Q: What does PBEsol give for TiWO$_{5}$ [Pmm2]?
A: The volume per atom is 13.1 Å^3/atom.

Q: What does GFN1-xTB (tight binding) give for Ge5Sn3 [Pmm2]?
A: The volume per atom is 27.1 Å^3/atom.

Task: estimate the PBEsol result for Cs$_{3}$ZnBr$_{5}$ [I4/mcm].
Answer: volume per atom 37.9 Å^3/atom

Task: estimate the PET-OMat-S (machine-learned potential) result for BiRuAl2O6 [R3].
Answer: volume per atom 10.8 Å^3/atom

Task: estimate the PBEsol result for Fe2Si [P63/mmc] (at 1.5 GPa).
Answer: volume per atom 10.9 Å^3/atom

Q: What does rigid-ion Morse (force field) give for Sn$_{2}$GeSiO$_{8}$ [P2/m]?
A: The volume per atom is 10.4 Å^3/atom.

Q: What does PBEsol give for germanium (Ge) [Ia-3] (at 4 GPa)?
A: The volume per atom is 19.9 Å^3/atom.
When Ge (Fd-3m) at ambient pressure is measured, the volume is 22.64 Å³/atom (298 K, diffraction).

Task: estimate the PET-OMat-S (machine-learned potential) result for Zn$_{2}$SSe [Cm].
Answer: volume per atom 21.9 Å^3/atom

Q: What does LDA give for wurtzite AlN [P63mc] (-1.5% biaxial strain in the (0001) plane)?
A: The volume per atom is 10.0 Å^3/atom.
When unstrained AlN (P63mc) is measured, the volume is 10.43 Å³/atom (diffraction).

Task: estimate the r²SCAN result for Sn$_{2}$GeC [P-4m2] (-2% biaxial strain in the (001) plane).
Answer: volume per atom 21.4 Å^3/atom

Task: estimate the r²SCAN result for ZrNb3C2N2 [Pm].
Answer: volume per atom 11.6 Å^3/atom

Q: What does r2SCAN+D4 give for CsS$_{2}$O$_{6}$ [R-3m]?
A: The volume per atom is 11.0 Å^3/atom.

Q: What does PBEsol give for tungsten phosphide (WP) [P-6m2] (at 2.5 GPa)?
A: The volume per atom is 14.2 Å^3/atom.
As measured, WP (Pnma) at ambient pressure has a volume of 14.39 Å³/atom (diffraction).

Task: estimate the PBE result for InGaAl2S6 [R3].
Answer: volume per atom 19.1 Å^3/atom

Task: estimate the PBEsol result for Ga4As3Bi [Pmm2].
Answer: volume per atom 24.7 Å^3/atom

Task: estimate the PBE result for zirconium silicate (ZrSiO$_{4}$) [Cmmm] (at 6 GPa).
Answer: volume per atom 10.3 Å^3/atom
When ZrSiO4 (I41/amd) at ambient pressure is measured, the volume is 10.93 Å³/atom (diffraction).

Q: What does MACE-MPA-0 (machine-learned potential) give for MnCoSi [Pnma]?
A: The volume per atom is 12.0 Å^3/atom.
As measured, MnCoSi (Pnma) has a volume of 12.27 Å³/atom (diffraction).

Task: estimate the PBEsol+D3(BJ)-ATM result for KLaHf$_{2}$O$_{6}$ [P4/mmm].
Answer: volume per atom 13.5 Å^3/atom

Q: What does PBEsol give for cubic perovskite CaSnO3 [Pm-3m]?
A: The volume per atom is 12.9 Å^3/atom.
Experimentally, it has a volume of 12.28 Å³/atom (diffraction).

Task: estimate the PBE result for SrAl$_{2}$ZrO$_{6}$ [P4/mmm].
Answer: volume per atom 10.3 Å^3/atom

Q: What does vdW-DF-cx give for AuLiZn$_{2}$ [Fm-3m]?
A: The volume per atom is 14.6 Å^3/atom.

Q: What does r2SCAN+rVV10 give for InGaAsSb [Pmm2]?
A: The volume per atom is 28.4 Å^3/atom.

Task: estimate the PET-MAD-S 1.6 (machine-learned potential) result for GaAlN$_{2}$ [P3m1] (+0.5% biaxial strain in the (10-10) plane).
Answer: volume per atom 11.0 Å^3/atom

Task: estimate the Stillinger-Weber (force field) result for Cd$_{2}$ZnS$_{3}$ [C2] (+1% biaxial strain in the (001) plane).
Answer: volume per atom 23.4 Å^3/atom

Q: What does PET-OMAD-S+D3(BJ) (machine-learned potential) give for Zn$_{6}$S$_{5}$Se [P-4m2]?
A: The volume per atom is 19.1 Å^3/atom.

Task: estimate the PBEsol result for Co$_{2}$NCl [P3m1].
Answer: volume per atom 12.3 Å^3/atom

Task: estimate the PET-OMat-S (machine-learned potential) result for Nb$_{7}$Co$_{6}$ [R-3m] (+1.5% biaxial strain in the (0001) plane).
Answer: volume per atom 14.7 Å^3/atom

Q: What does PET-OMat-S (machine-learned potential) give for MgCd3S4 [Amm2] (-4.5% uniaxial strain along [001])?
A: The volume per atom is 25.1 Å^3/atom.

Q: What does WC give for PdTe2 [P-3m1]?
A: The volume per atom is 24.1 Å^3/atom.
Experimentally, PdTe2 (P-3m1) has a volume of 23.90 Å³/atom (113 K, diffraction).

Task: estimate the PBEsol result for orthorhombic zinc germanium nitride (-3% biaxial strain in the (001) plane).
Answer: volume per atom 10.9 Å^3/atom
Measurements on unstrained ZnGeN2 (Pna21) find a volume of 11.40 Å³/atom (diffraction).

Q: What does CHGNet 0.3.0 (machine-learned potential) give for lithium zinc nitride (LiZnN) [F-43m] (-0.8% biaxial strain in the (110) plane)?
A: The volume per atom is 9.9 Å^3/atom.
Experiment gives unstrained LiZnN (F-43m) a volume of 9.67 Å³/atom (diffraction).

Q: What does MS2 give for In3BP4 [P-43m]?
A: The volume per atom is 21.3 Å^3/atom.